HfPtSi in P-62m by BLYP => volume per atom 17.2 Å³/atom [experiment: HfPtSi (Pnma): volume = 15.91 Å³/atom (diffraction)]
BeAg2SiS4 in C2, ordered I-4 structure by PET-OMAD-S (machine-learned potential) => volume per atom 18.6 Å³/atom